Experiment gives CrGa (R-3m) a volume of 13.78 Å³/atom (diffraction). Within r2SCAN, CrGa (space group No. 221) is found to have a volume of 14.7 Å³/atom.